Computed values

PET-OMat-S (machine-learned potential) gives Fe$_{3}$CoNi in Fmm2, No. 42 (remark: without LO-TO splitting) a highest Γ-point phonon frequency of 289 cm^-1. MACE-MPA-0 (machine-learned potential) predicts that BiSbSe$_{3}$ in R3m, No. 160 (remark: doubtful: it relaxed to a cell whose proportions differ from the given one's by over 8%; without LO-TO splitting) has a highest Γ-point phonon frequency of 120 cm^-1. GGA-PBE gives NbZn$_{2}$ in Fd$\bar{3}$m, No. 227 (remark: without LO-TO splitting) a highest Γ-point phonon frequency of 323 cm^-1. PET-OMat-S (machine-learned potential) predicts that Fe$_{3}$Co$_{2}$Ni in Cmmm, No. 65 (remark: without LO-TO splitting) has a highest Γ-point phonon frequency of 273 cm^-1. PET-OMAD-S (machine-learned potential) gives Li$_{2}$CdSiTe$_{4}$ in I$\bar{4}$, No. 82 (remark: without LO-TO splitting) a highest Γ-point phonon frequency of 355 cm^-1. EAM (force field) predicts that Co$_{3}$Pt in Pm$\bar{3}$m, No. 221 (P = 10 GPa) (remark: without LO-TO splitting) has a highest Γ-point phonon frequency of 304 cm^-1. GGA-PBE gives CaMg$_{2}$Sb$_{2}$ in P$\bar{3}$m1, No. 164 (-1% strain applied along the [11$\bar{2}$0] axis) (remark: without LO-TO splitting) a highest Γ-point phonon frequency of 241 cm^-1. GGA-PBEsol predicts that RuAl$_{2}$ in I4/mmm, No. 139 (biaxial ε$_{∥}$ = +0.5%, (001) plane) (remark: without LO-TO splitting) has a highest Γ-point phonon frequency of 450 cm^-1. PET-OMat-S (machine-learned potential) predicts that perovskite-type Mn4C in Pm-3m (remark: without LO-TO splitting) has a highest Γ-point phonon frequency of 742 cm^-1. Stillinger-Weber (force field) predicts that ordered Hg$_{0.5}$Zn$_{0.5}$S$_{0.75}$Se$_{0.25}$ in P3m1, No. 156 (remark: without LO-TO splitting) has a highest Γ-point phonon frequency of 428 cm^-1. GGA-PBEsol gives Sr2ZnN2 in I4/mmm (remark: without LO-TO splitting) a highest Γ-point phonon frequency of 661 cm^-1. MACE-MPA-0 (machine-learned potential) gives W2IrCo5 in Amm2 (remark: without LO-TO splitting) a highest Γ-point phonon frequency of 264 cm^-1. SevenNet-l3i5+D3(BJ) (machine-learned potential) gives YTaBr$_{7}$F in P1, No. 1 (remark: without LO-TO splitting) a highest Γ-point phonon frequency of 439 cm^-1. GGA-PBEsol gives Cd2BiCl in P-6m2 (remark: without LO-TO splitting) a highest Γ-point phonon frequency of 150 cm^-1. GGA-PBEsol predicts that epsilon-iron monosilicide (remark: without LO-TO splitting) has a highest Γ-point phonon frequency of 481 cm^-1. In the lab, it shows a highest zone-centre phonon of 466 cm⁻¹ (cubic, single crystal, 20 K, infrared reflectivity with Kramers-Kronig analysis). RPBE gives MgSnN2 in P3m1 (at 16 GPa) (remark: without LO-TO splitting) a highest Γ-point phonon frequency of 687 cm^-1.